Experiment gives CdTe (F-43m) an ionisation energy of 5.8 eV. According to GGA-PBE, a (11-20) slab of wurtzite CdTe (4.7 Å film) has an ionization potential of 5.58 eV. At the optB88-vdW level, a sheet of 24H-CdI2 (P3m1) (4 layers) shows an ionization potential of 6.49 eV. In experiments on BaS (cubic, Fm-3m), the ionisation energy is 4.9 eV (298 K, photoelectric threshold). According to GGA-PBE, a (001) slab of rocksalt BaS (Fm-3m, No. 225) (19.3 Å film) has an ionization potential of 4.24 eV. According to GGA-PBE, the (0001) surface of α-quartz GeO2 (P3221) (7.7 Å film) has an ionization potential of 8.21 eV. According to HSE06 hybrid DFT, a nanosheet of Sb3InGa2Se6Te3 (remark: doubtful) has an ionization potential of 4.75 eV. At the GGA-PBEsol level, a (11-20) slab of rhombohedral SnSiGe2 (R3m, No. 160) (8.2 Å film, hydrogen-capped) shows an ionization potential of 4.52 eV. At the GGA-PBE level, a nanosheet of Al2TeSe (remark: doubtful) shows an ionization potential of 5.31 eV. Measurements on the (110) surface of GaSb (F-43m) find an ionisation energy of 4.76 eV (single crystal, (110) face, photoelectric threshold). At the DFT-LDA level, a (110) slab of zincblende GaSb (F-43m, No. 216) (13.0 Å film) shows an ionization potential of 4.70 eV. In experiments on WS2 (R3m), the ionisation energy is 5.74 eV (film, 1 layer). At the GGA-PBE level, a nanosheet of 2H-WS2 (P63/mmc, No. 194) (4 layers) shows an ionization potential of 5.16 eV. At the PBE+D3 level, a nanosheet of monoclinic CdCaI4 (P2/m, No. 10) (4 layers) shows an ionization potential of 6.32 eV. According to GGA-PBEsol, a (110) slab of tetragonal In2Sc3N5 (I4/mmm, No. 139) (4.5 Å film) has an ionization potential of 4.11 eV. At the SCAN level, a (11-20) slab of rhombohedral Al2AsSb (R3m, No. 160) (12.6 Å film) shows an ionization potential of 5.17 eV. According to GGA-PBE, a sheet of WMoS2Se2 (Pm) (1 layer) has an ionization potential of 5.50 eV. Experiment gives GeS (orthorhombic (GeS-type, Pnma)) an ionisation energy of 5.7 eV (photoemission). At the vdW-DF-cx level, a nanosheet of orthorhombic GeS (Pnma, No. 62) (3 layers) shows an ionization potential of 5.02 eV. At the r2SCAN+D4 level, a nanosheet of monoclinic BiSb3Te6 (Pm, No. 6) (1 layer) shows an ionization potential of 5.17 eV. According to GGA-PBEsol, a (100) slab of orthorhombic AlGaInAs3 (Imm2, No. 44) (8.2 Å film) has an ionization potential of 5.02 eV. In experiments on AlAs (F-43m), the ionisation energy is 6 eV. At the HSE06@PBE level, a (10-10) slab of wurtzite AlAs (17.4 Å film) shows an ionization potential of 5.73 eV. At the GGA-PBEsol level, an As-for-Se substitution (site 2 of 2) in a sheet of Al6Te2SSe3 (1 in 9) (remark: doubtful) shows an ionization potential of 5.30 eV. At the RPBE level, a (11-20) slab of trigonal Zn4S3Te (P3m1, No. 156) (7.8 Å film) shows an ionization potential of 5.44 eV. According to GGA-PBEsol, a (110) slab of rocksalt TlBr (4.6 Å film) has an ionization potential of 5.73 eV. At the HSE06@PBE level, the (110) surface of Pb2TeS (P4/mmm) (9.5 Å film) shows an ionization potential of 4.61 eV. When Nb2O5 (phase not stated) is measured, the ionisation energy is 7.79 eV. According to PW91, a (010) slab of orthorhombic Nb2O5 (Pmmn, No. 59) (19.3 Å film) has an ionization potential of 5.85 eV. According to HSE06 hybrid DFT, a (11-20) slab of rhombohedral AgScS2 (R3m, No. 160) (7.4 Å film) has an ionization potential of 6.27 eV. At the revPBE+D3 level, a (11-20) slab of rhombohedral Cd2PCl (R3m, No. 160) (8.6 Å film) shows an ionization potential of 4.93 eV.